- antifluorite Na2Se in Fm-3m: GGA-PBEsol shear modulus (Hill average) 15.53 GPa, Young's modulus (Hill average) 38.71 GPa, elastic constant C11 46.30 GPa, elastic constant C12 15.05 GPa, elastic constant C44 15.46 GPa
- TaV in No. 221: GGA-PBEsol volume 15.4 Å³/atom
- elemental barium-I, at 1.5 GPa: GGA-PBEsol density of states within about 0.2 eV of the Fermi level 1.245 states/eV per atom, mean Fermi velocity 3.984 10⁵ m/s, shear modulus (Hill average) 7.48 GPa, Young's modulus (Hill average) 18.80 GPa, elastic constant C11 17.06 GPa, elastic constant C12 10.82 GPa; vs experimental value: Ba (Im-3m) at ambient pressure: C11 12.6 GPa (single crystal), C12 8 GPa (single crystal); Ba (bcc (A2), Im-3m) at ambient pressure: Young's modulus 12.85 GPa (298 K); Ba (bcc, Im-3m) at ambient pressure: shear modulus 4.86 GPa (298 K, annealed)
- barium carbonate in No. 160: PBE+D3(BJ) (remark: doubtful) hole mass (harmonic mean over directions) 2.594 m_e
- HfTiN2 in No. 129: DFT-LDA density of states within about 0.2 eV of the Fermi level 0.382 states/eV per atom
- Ti2NbAl5 in No. 123: GGA-PBEsol formation energy -0.39 eV/atom
- LaAlSi in No. 187: GGA-PBEsol volume 22.3 Å³/atom
- HfSiC2 in No. 156: PET-OMat-S (machine-learned potential) bulk modulus 156 GPa
- rhombohedral LaAlO3 in R-3c: GGA-PBEsol lattice constant a 5.353 Å, lattice constant c 13.04 Å, density 6.583 g/cm³, mean distance to the nearest neighbour 2.016 Å, shortest distance from La to its first shell of neighbours 2.482 Å, longest distance from La to its first shell of neighbours 2.871 Å; vs experimental value: a = 5.365, c = 13.111 Å (neutron powder diffraction), density 6.51 g/cm³ (rhombohedral perovskite)
- Mo3Ru2Al in No. 123: PET-OMat-S (machine-learned potential) shear modulus (Hill average) 90.42 GPa, Young's modulus (Hill average) 239.5 GPa, elastic constant C11 397.9 GPa, elastic constant C12 97.60 GPa, elastic constant C13 199.3 GPa, elastic constant C33 260.8 GPa
- β-brass (CuZn) in No. 221, -2% biaxial strain in the (111) plane: GGA-PBEsol (remark: without LO-TO splitting) highest zone-center phonon frequency 234 cm-1
- rock-salt RbCl in Fm-3m, at 1 GPa: PET-OMAD-S (machine-learned potential) longitudinal speed of sound in a polycrystal 3.326 km/s, transverse speed of sound in a polycrystal 1.725 km/s, elastic Debye temperature 178.9 K; vs experimental value: RbCl (Fm-3m) at ambient pressure: longitudinal speed of sound 3.077 km/s (isotropic speed), Debye temperature 165 K (calorimetric, low-temperature limit); RbCl (rock salt, Fm-3m) at ambient pressure: transverse speed of sound 1.658 km/s (298 K, Hill average of single-crystal elastic constants, ultrasonic pulse)